r2SCANh+SOC gives Ga2AsSb in Pmn21 a calculated widest DOS gap near the Fermi level EF of 0.721 eV and a calculated energy of the lowest unoccupied state relative to the highest occupied state of 0.721 eV. When GaAs0.5Sb0.5 (alloy, F-43m) is measured, the band gap is 0.81 eV. PET-OMat-S (machine-learned potential) predicts that Pt₄Cu in R3̄m has a Voigt–Reuss–Hill shear modulus of 57.03 GPa, a Young's modulus (Voigt–Reuss–Hill average) of 157.4 GPa, an elastic stiffness coefficient c11 of 334.7 GPa, an elastic stiffness coefficient c12 of 171.3 GPa, an elastic stiffness coefficient c13 of 162.9 GPa and an elastic stiffness coefficient c33 of 300.6 GPa. r2SCAN+D3(BJ)-ATM predicts that the neutral Si self-interstitial in CaZn₄Si₃ in P4/mmm (32-atom cell, from the pure elements) has a formation energy of 2.8 eV. r²SCAN predicts that a neutral Pt vacancy defect in BaPtN in P4₂/mmc (24-atom cell, from the pure elements) has a formation energy of 2.7 eV. r2SCAN+rVV10 gives two-layer pseudowollastonite (CaSiO3) in C2/c a ΔEf of -3.3 eV/atom. Measurements on it find a formation enthalpy of -1628.7 kJ/mol (pseudowollastonite, 298.15 K). r²SCAN gives Fe₄Pd₃Pt₂ in Imm2 a ρ_calc of 12.28 g/cm3. r²SCAN gives a neutral Ag vacancy defect (site 1 of 2) in Ag₂CuAlSe₄ in I4̄ (32-atom cell) an average outward displacement of the defect's nearest neighbors of -0.135 Å and a maximum host-atom displacement of 0.140 Å. LDA gives CoPt2 in Cmcm (remark: doubtful: it includes the strain energy of another functional's geometry) a ΔEf of 0.0 eV/atom. r²SCAN gives AgRh₃Ni₄Pt in Cm a magnetization M of 0.8 Bohr magnetons per atom. PBEsol predicts that a Mn dopant on a Cu site in AuCuZn₂ in Pmmn (1 in 8) has a DOS near EF (about ±0.4 eV) of 0.308 states/eV per atom, a spin polarisation of the electronic states near the Fermi level of -7.07 %, a net spin magnetisation per cell of 3.447 Bohr magnetons and a highest spin magnetic moment among all atomic sites of 3.494 Bohr magnetons. PBEsol gives Ti₆N₂O in P3̄1m a DOS near EF (about ±0.4 eV) of 0.753 states/eV per atom. r²SCAN gives CdAs₂ in P4₁2₁2 a ΔEf of -0.1 eV/atom. Measurements on CdAs2 (I4122) find a formation enthalpy of -23.4 kJ/mol (emf of a molten-salt cell). MS-B86bl gives a neutral O vacancy defect (5-fold site) in Ca₆InO₈ in Fm3̄m (30-atom cell, from the pure elements) (remark: doubtful: it includes the strain energy of another functional's geometry) a formation energy of 0.7 eV. HSE06 gives an atomically thin sheet of PtSe₂ in R3̄m (1 layer) (remark: doubtful: it includes the strain energy of another functional's geometry) a ΔEf of -0.5 eV/atom. HSE03 predicts that a Mg₂ZnN₂(110) slab in I4/mmm (13.3 Å film) has a calculated energy gap of 1.6 eV. PBEsol+D3(BJ) gives an In₂TeS₄(100) slab in I4/m (14.5 Å film) a calculated smallest valence-to-conduction band gap at the same k-point of 1.479 eV. PBEsol+D3(BJ) predicts that a neutral Cs vacancy (7-fold site) in Cs2LiPO4 in Cmc21 (32-atom cell, from the pure elements) (remark: doubtful: it includes the strain energy of another functional's geometry) has a formation energy of 5.2 eV. LDA gives a sheet of FePd2O6 (remark: doubtful) a work function Φ of 7.3 eV. r²SCAN predicts that a Zr₄SiC₂P(112̄0) slab in P6̄m2 (5.0 Å film) has a work function Φ of 3.4 eV. PBEsol predicts that Fe₅GaAl₄ in P4/mmm (remark: without LO-TO splitting) has a highest-frequency Γ mode without LO–TO splitting of 354 cm⁻¹. vdW-DF2 gives a neutral B interstitial defect in Sr₂Pd₂Zn₃ in C2/m (28-atom cell) a DOS near EF (about ±0.4 eV) of 0.446 states/eV per atom. LDA gives PbCdSn₂S₄ in Imma (remark: doubtful: it includes the strain energy of another functional's geometry) a ΔEf of -0.6 eV/atom. HSE12s predicts that neutral antisite Ca on the Sn sublattice (8-fold site) in CaMg₄Sn₃ in P4/mmm (32-atom cell) has a DOS near EF (about ±0.4 eV) of 0.288 states/eV per atom. optB86b-vdW gives Mg₂SeI₂ in P3̄m1 a hole effective mass mh* harmonically averaged over directions of 0.515 m0. LDA predicts that the (100) surface of Y2Pt2Sn in P4/mbm (3.8 Å film) has a work function Φ of 3.6 eV. HSE06 gives an Al dopant on a Ge site in Sr₂NiGe in R3m (1 in 7) a DOS near EF (about ±0.4 eV) of 0.611 states/eV per atom. PBEsol gives a Ga dopant on an In site in CaZnIn in Pnma (1 in 8) a DOS near EF (about ±0.4 eV) of 0.422 states/eV per atom. r2SCAN+SOC predicts that neutral antisite Ni on the U sublattice in beta-UNiO₄ (24-atom cell) has a net spin magnetisation per cell of 6.005 Bohr magnetons, a highest spin magnetic moment among all atomic sites of 1.257 Bohr magnetons and a largest orbital moment magnitude on any atom of 0.064 Bohr magnetons. PBEsol predicts that Zr4TeSe3 in Pmm2 has a ΔEf of -1.3 eV/atom. r²SCAN predicts that a Zr dopant on a Nb site in Mg₄NbRh₅ in P4/mmm (1 in 4) has a DOS near EF (about ±0.4 eV) of 0.493 states/eV per atom. HSE06 gives an Au dopant on a Sn site in SnAl₄O₇ in Pmn2₁ (1 in 4) a calculated widest DOS gap near the Fermi level EF of 3.035 eV, a calculated energy of the lowest unoccupied state relative to the highest occupied state of 1.328 eV, a net spin magnetisation per cell of 1 Bohr magnetons and a highest spin magnetic moment among all atomic sites of 0.478 Bohr magnetons. r²SCAN predicts that Sr₂Cu in Pnma has a volume of 39 Å^3/atom.